First-principles data

At the r2SCAN+rVV10 level, Rb2KVS4 (Pmmn) shows an average volume of rubidium atoms by Bader partitioning of 27.8 Å³, an average volume of potassium atoms by Bader partitioning of 25.0 Å³, an average volume of vanadium atoms by Bader partitioning of 9.7 Å³ and an average volume of sulfur atoms by Bader partitioning of 37.1 Å³. According to r²SCAN, HfSnO4 (Cmmm) has a Hf 5d orbital occupancy per atom of 1.6, a band center ε_5d − E_VBM of occupied Hf states of -3.25 eV, a Sn 5s orbital occupancy per atom of 0.6, a band center ε_5s − E_VBM of occupied Sn states of -6.53 eV, a Sn 5p orbital occupancy per atom of 0.9 and a band center ε_5p − E_VBM of occupied Sn states of -3.97 eV. According to r²SCAN, Rb2BaCdF6 (P21/c) has an E_form of -3.13 eV atom⁻¹. When Mn3Sn2 (Pnma) is measured, the ordered moment is 2.3 μB (powder, for Mn, neutron diffraction at low temperature). At the r²SCAN level, Mn3Sn2 (R-3m) shows a max. atomic-sphere spin moment m_s of 3.68 Bohr magnetons and a stabilization energy of the best altermagnetic state over the best competing magnetic state of -58 meV per magnetic atom. At the r²SCAN level, CoNiPt2 (Pmmm) shows a bare Drude plasma energy of 6.53 eV, a minimum unscreened plasma energy over polarizations of 5.68 eV, a lowest plasmon excitation energy of 22.73 eV, a Q_LSP (−ε′/ε″) at 633 nm of 0.41, a total solar absorptance of an opaque surface of 29 % and a luminous transmittance of a 10 nm thick film of 16 %. According to r²SCAN, KTl(SH)2 (I4/m) has an average volume per atom of 21.2 A^3/atom. At the r²SCAN level, EuBS3O12 (C2/c) shows a valence-band effective DOS at 300 K of 7.9e+20 per cm³, an E(VB) − E(VB−1) in the spin channel of the valence-band maximum of 0.00 eV and a separation of the valence-band edges of the two spin channels of 0.08 eV. According to r²SCAN, Ba2CmO4 (Pbam) has an O 2p orbital occupancy per atom of 5.0 and a band center ε_2p − E_VBM of occupied O states of -2.24 eV. At the r2SCAN+rVV10 level, C6H18Cl2N2O4 (P1) shows an effective mass of electrons at an angle of 7° to the crystallographic a axis of 2.7 m0 and an effective electron mass at 7° to the [01−1] direction of 15 m0. According to r²SCAN, Mg2NiAs2 (P63/mmc) has a bulk modulus B of 85 GPa. According to r²SCAN, NbVSn4 (I4/mcm) has a magnetic ordering (Curie) temperature of 651 K, a MFA critical temperature T_c of 818 K, a paramagnetic Curie–Weiss temperature of 818 K and a spin-wave bandwidth of 393 meV. According to r2SCAN+rVV10, lithium hydrogen sulfate (P21/c) has an electron effective mass parallel to the layers of 0.60 m0, a m*_DOS (electrons) of 0.60 m0, an effective density of states in the conduction band at 300 K of 1.2e+19 per cm³, an energy separation between the two lowest conduction bands of 1.28 eV, a hole mass of 10 m0 and an intralayer hole effective mass of 17 m0. According to r²SCAN, Co6GeB2 (Immm) has a density of states at the Fermi level of 0.69 per eV per atom. At the r²SCAN level, Ca3RhZn3 (C2/m) shows an ε_2^inter(3 eV) of 6.0 and an ε_2^inter(5 eV) of 3.2. According to r2SCAN+U+rVV10, Tl3TiCl6 (P21/c) has a band center ε_3p − E_VBM of occupied Cl states of -3.06 eV. According to r²SCAN, PbZr2O2 (I4/mmm) has a bare Drude plasma energy of 4.07 eV, a minimum unscreened plasma energy over polarizations of 1.48 eV, a lowest plasmon excitation energy of 14.68 eV, a total solar absorptance of an opaque surface of 53 %, a luminous transmittance of a 10 nm thick film of 39 % and a hyperbolic bandwidth of 0.28 eV. According to r2SCAN+rVV10, K3Y3NpSe8 (R-3m) has an absolute value of the spin moment μ_S at the Np site (SOC included) of 2.90 Bohr magnetons. According to r²SCAN, CoRhP (Pnma) has a ρλ figure of merit along the worst transport axis of 21.4 ×10⁻¹⁶ Ω m² and a transport spin polarization P_t of 33 %. At the r²SCAN level, ScHfRuIr (F-43m) shows a plasma energy ħω_p of 2.80 eV, an rms Fermi velocity ⟨v_F²⟩^(1/2) of 4.88 ×10⁵ m/s and a ρ_0λ product of 34.2 ×10⁻¹⁶ Ω m². According to r²SCAN, Fe6CoPd5 (Immm) has a Fe–Co nearest-neighbor distance of 2.52 angstrom and a Fe–Pd nearest-neighbor distance of 2.60 angstrom. At the r²SCAN level, CaScGe (P4/nmm) shows an ε_2^inter(3 eV) of 12 and an ε_2^inter(5 eV) of 6.3. According to r2SCAN+rVV10, C11H12Au2Cl8N2 (Ima2) has a N 2p orbital occupancy per atom of 3.0, a band center ε_2p − E_VBM of occupied N states of -6.39 eV, a H 1s orbital occupancy per atom of 0.7, a band center ε_1s − E_VBM of occupied H states of -5.66 eV, an Au 5d orbital occupancy per atom of 9.0 and a band center ε_5d − E_VBM of occupied Au states of -3.45 eV. According to r2SCAN+U+rVV10, MnGa2I8 (C2/m) has an absolute value of the spin moment μ_S at the Mn site (SOC included) of 4.61 Bohr magnetons. At the r²SCAN level, Li2YbGeO2S2 (C2) shows a principal component of the electric field gradient at the sulfur site of 13.3 ×10²¹ V/m², a S quadrupolar asymmetry parameter η_Q of 0.24, a magnitude of C_Q(S) of 22.4 MHz and a highest-frequency S NQR line of 11.3 MHz.